When CsBi<sub>3</sub>Se<sub>5</sub> in Pnma is calculated with r2SCANh, the formation energy is -0.67 eV/atom.

We ran DFT-r2SCAN on cubic EuF<sub>2</sub> and found that its formation energy is -4.09 eV/atom. In the lab, it shows a formation enthalpy of -1188 kJ/mol (298 K, Knudsen effusion with gas dissociation energy).

We ran PET-OMATPES (a learned potential that was trained on r2SCAN), at its own relaxed structure and not DFT's on MnP-type PdGe in Pnma and found that its formation energy is -0.43 eV/atom.

We ran r2SCAN+rVV10 on fluorite TbO2 in Fm-3m (4f electrons in the valence) and found that its formation energy is -3.47 eV/atom. Measurements on it find a formation enthalpy of -972 kJ/mol (fluorite).

We ran DFT-PBEsol on TlAgSe<sub>2</sub> in P-31m and found that its formation energy is 0.10 eV/atom.

When cubic BaSnO3 in Pm-3m is calculated with rev-vdW-DF2, the formation energy is -2.39 eV/atom.

We ran SCAN on Pb<sub>4</sub>Ga<sub>4</sub>GeS<sub>12</sub> in P-42<sub>1</sub>c and found that its formation energy is -0.67 eV/atom.

When AuCu3-type LuPt<sub>3</sub> is calculated with rev-vdW-DF2, the formation energy is -1.05 eV/atom.

We ran DFT-PBEsol on double perovskite Cs<sub>2</sub>NaBiCl<sub>6</sub> and found that its formation energy is -1.67 eV/atom.

We ran PET-OMATPES (a learned potential that was trained on r2SCAN), at its own relaxed structure and not DFT's on covellite CuS in P63/mmc and found that its formation energy is -0.28 eV/atom. Experimentally, it has a formation enthalpy of -53.1 kJ/mol (covellite, 298.15 K).

We ran revTPSS on rock-salt InTe and found that its formation energy is -0.27 eV/atom. Measurements on InTe (I4/mcm) find a formation enthalpy of -17.2 kcal/mol (298 K).

When SrHI3O9 in P21/c is calculated with SCAN, the formation energy is -0.97 eV/atom.

We ran PBE+D3 on EuPO<sub>4</sub> in P2<sub>1</sub>/c and found that its formation energy is -2.78 eV/atom. In the lab, it shows a formation enthalpy of -1870 kJ/mol (powder, 298 K, oxide melt solution calorimetry).

We ran PET-OMATPES (a learned potential that was trained on r2SCAN), at its own relaxed structure and not DFT's on KBO<sub>2</sub> in R-3c and found that its formation energy is -2.48 eV/atom. Experimentally, it has a formation enthalpy of -981.6 kJ/mol (298.15 K).

We ran vdW-DF-cx on ZrSiO<sub>4</sub> in I4<sub>1</sub>/amd and found that its formation energy is -3.26 eV/atom. In experiments on ZrSiO4 (I41/amd), the formation enthalpy is -1990 kJ/mol, or -3.437 eV/atom (tetragonal).

We ran r2SCAN-L on wurtzite MgTe in P6<sub>3</sub>mc and found that its formation energy is -1.01 eV/atom. Experimentally, MgTe (P63mc) has a formation enthalpy of -208 kJ/mol (wurtzite (B4), 298 K).

We ran DFT-PBEsol on Ba<sub>3</sub>GeS<sub>5</sub> in Pnma and found that its formation energy is -1.66 eV/atom.

When aragonite-type PbCO<sub>3</sub> is calculated with revPBE, the formation energy is -1.29 eV/atom. Measurements on it find a formation enthalpy of -699.1 kJ/mol (orthorhombic, 298 K).

We ran DFT-PBE on orthorhombic PdS<sub>2</sub> and found that its formation energy is -0.29 eV/atom. In the lab, it shows a formation enthalpy of -19.4 kcal/mol (298 K).

We ran optB88-vdW on perovskite LaInO<sub>3</sub> and found that its formation energy is -2.76 eV/atom.

We ran vdW-DF3-opt2 on rock-salt NaBr in Fm-3m and found that its formation energy is -1.61 eV/atom. As measured, it has a formation enthalpy of -361.4 kJ/mol (B1, 298 K).

We ran r2SCANh on Nb<sub>5</sub>Ga<sub>3</sub> in I4/mcm and found that its formation energy is -0.46 eV/atom. In experiments on it, the formation enthalpy is -212 kJ/mol (give or take 0.018, by direct synthesis calorimetry).

When orthorhombic Ruddlesden–Popper La<sub>4</sub>Ni<sub>3</sub>O<sub>10</sub> in Cmce is calculated with rVV10, the formation energy is -2.57 eV/atom.

We ran r2SCAN+D4 on B2 YIr in Pm-3m and found that its formation energy is -0.86 eV/atom. In the lab, it shows a formation enthalpy of -132 kJ/mol (powder, direct synthesis calorimetry at 1473 K).

We ran DFT (LDA) on zinc-blende BP and found that its formation energy is -0.45 eV/atom. As measured, BP (F-43m) has a formation enthalpy of -115 kJ/mol (give or take 0.024, from β-rhombohedral boron and white phosphorus, at 298 K, by fluorine combustion calorimetry).

We ran vdW-DF3-opt2 on Ti<sub>2</sub>InC in P6<sub>3</sub>/mmc and found that its formation energy is -0.74 eV/atom.

When Nd3Ga3Ge2O10S3 in P-62c is calculated with B3LYP, the formation energy is -2.32 eV/atom.

We ran RPA on GdPd3 in Pm-3m (on the r2SCAN structure) and found that its formation energy is -0.89 eV/atom. In the lab, it shows a formation enthalpy of -319 kJ/mol (powder, direct synthesis calorimetry).

We ran r2SCAN+D4 on La2ZrS5 in Pnma and found that its formation energy is -2.33 eV/atom.

When LiBa<sub>4</sub>Ta<sub>3</sub>O<sub>12</sub> in P6<sub>3</sub>mc is calculated with r2SCAN0, the formation energy is -3.28 eV/atom.

We ran r2SCAN+D4 on L21 Co<sub>2</sub>TiAl and found that its formation energy is -0.61 eV/atom. In experiments on it, the formation enthalpy is -220 kJ/mol, or -0.57 eV/atom (powder, 298 K, high-temperature direct synthesis calorimetry).

We ran r2SCAN, corrected for spin-orbit coupling on stannite Cu<sub>2</sub>CoSnS<sub>4</sub> and found that its formation energy is -0.47 eV/atom.